Computed values

PBE+D3(BJ) gives SiS₂ [#137] a G_H of 21.28 GPa, a Hill-averaged Young's modulus of 53.36 GPa and an energy relative to the I-42d phase of 39.92 meV per atom.
LDA predicts that Li2InSn [Fm-3m] (at 8 GPa) has an atomic volume of 16.1 Å³ per atom.
PBE+D3(BJ) predicts that InTe [P63/mmc] has a G_H of 12.79 GPa, a Hill-averaged Young's modulus of 32.33 GPa, an elastic constant C11 of 49.99 GPa, an elastic constant C12 of 16.28 GPa and an elastic constant C13 of 10.64 GPa.
When AlAs (F-43m) is measured, the volume is 22.67 Å³/atom (diffraction). GFN1-xTB (tight binding) gives zinc-blende AlAs [#216] an atomic volume of 21.7 Å³ per atom.